{"formula": "tetragonal Cu2NiPt", "sg": "P4/mmm, no. 123", "xc": "PBEsol", "atomic volume [Å3/atom]": 12}
{"formula": "HfZr3Pt2", "sg": "P4mm", "xc": "PET-OMAD-S (machine-learned potential)", "atomic volume [Å3/atom]": 19}
{"formula": "trigonal PbSr2Se3", "sg": "P-3m1, no. 164", "xc": "r2SCAN", "atomic volume [Å3/atom]": 31}
{"formula": "monoclinic AlGa3NSbAs2", "sg": "Pm, no. 6", "xc": "r2SCAN", "atomic volume [Å3/atom]": 21}
{"formula": "LaCu4In", "sg": "Cmmm", "xc": "HSE06", "atomic volume [Å3/atom]": 18}
{"formula": "rhombohedral PbCaTe2", "sg": "R-3m, no. 166", "xc": "MS1", "atomic volume [Å3/atom]": 34}
{"formula": "tetragonal SnPt5Si", "sg": "P4/mmm, no. 123", "xc": "HISS", "atomic volume [Å3/atom]": 16}
{"formula": "monoclinic Al6AsP2Sb3", "sg": "C2/m, no. 12", "xc": "r2SCAN", "atomic volume [Å3/atom]": 20}
{"formula": "trigonal Ga5InP3As3", "sg": "P3m1, no. 156", "xc": "optB88-vdW", "atomic volume [Å3/atom]": 24}
{"formula": "HfPb2", "sg": "Cmcm", "xc": "LDA", "atomic volume [Å3/atom]": 24}
{"formula": "monoclinic Bi4As2TeSe3", "sg": "Cm, no. 8", "xc": "PBEsol", "atomic volume [Å3/atom]": 28}
{"formula": "rhombohedral Be4Cd3S6Se", "sg": "R3m, no. 160", "xc": "optPBE-vdW", "atomic volume [Å3/atom]": 20}
{"formula": "Cd2Sn2As2BiSb", "sg": "C2", "xc": "HSE06", "atomic volume [Å3/atom]": 32}
{"formula": "monoclinic Ca3AlGa2Si2NbO14", "sg": "C2, no. 5", "case": "-0.5% strain applied along the [100] axis", "xc": "PBEsol", "atomic volume [Å3/atom]": 12}
{"formula": "trigonal GeSi2", "sg": "P3m1, no. 156", "xc": "PET-OMat-S (machine-learned potential)", "atomic volume [Å3/atom]": 21}
{"formula": "CaMgTl2BrCl5", "sg": "P1", "xc": "r2SCAN", "remark": "doubtful", "atomic volume [Å3/atom]": 28}
{"formula": "MgZnS2", "sg": "Pmc21", "xc": "PBEsol", "atomic volume [Å3/atom]": 21}
{"formula": "Nb2VRh", "sg": "P4/mmm", "xc": "PBEsol", "atomic volume [Å3/atom]": 15}
{"formula": "tetragonal CuPd2Mg", "sg": "P4/mmm, no. 123", "xc": "HSE12s", "atomic volume [Å3/atom]": 14}
{"formula": "orthorhombic Ti2CaO4", "sg": "Cmcm, no. 63", "xc": "HISS", "atomic volume [Å3/atom]": 11, "expt.": "volume = 10.87 Å³/atom (diffraction)"}
{"formula": "stannite Cu2HgGeTe4", "sg": "I-42m", "xc": "PBEsol", "atomic volume [Å3/atom]": 28}
{"formula": "triclinic AlBr2I", "sg": "P-1, no. 2", "xc": "rVV10", "atomic volume [Å3/atom]": 36}
{"formula": "HfTiNi2Si8", "sg": "P2/m", "xc": "AM05", "atomic volume [Å3/atom]": 15}
{"formula": "orthorhombic ordered HgSe0.75S0.25", "sg": "Amm2, no. 38", "case": "under an applied pressure of 1 GPa", "xc": "PBEsol", "atomic volume [Å3/atom]": 29}
{"formula": "cubic ordered Mg0.75Zn0.25Te", "sg": "P-43m, no. 215", "case": "+3% (111) biaxial strain", "xc": "PBEsol", "atomic volume [Å3/atom]": 33}
{"formula": "orthorhombic Sc3As2S", "sg": "Immm, no. 71", "case": "-3% (100) biaxial strain", "xc": "HSE06", "atomic volume [Å3/atom]": 19}
{"formula": "cubic magnesium dioxide", "case": "-4.5% (001) biaxial strain", "xc": "LAK", "atomic volume [Å3/atom]": 9}
{"formula": "tetragonal NiPtIr2", "sg": "I-4m2, no. 119", "case": "+1.5% (001) biaxial strain", "xc": "r2SCAN", "atomic volume [Å3/atom]": 14}
{"formula": "trigonal PtSn2S3Te3", "sg": "P3m1, no. 156", "xc": "rVV10", "atomic volume [Å3/atom]": 26}
{"formula": "orthorhombic Pt3Ag", "sg": "Pmmm, no. 47", "xc": "PET-OMAD-S (machine-learned potential)", "atomic volume [Å3/atom]": 15, "expt.": "Pt3Ag (Pm-3m): volume = 14.83 Å³/atom (diffraction)"}
{"formula": "Al2ZrO5", "sg": "Cmcm", "case": "+0.5% biaxial strain in the (001) plane", "xc": "rigid-ion Morse (force field)", "atomic volume [Å3/atom]": 11}
{"formula": "Ba3Hf2PbO9", "sg": "P-3m1", "xc": "SevenNet-0 (machine-learned potential)", "atomic volume [Å3/atom]": 15}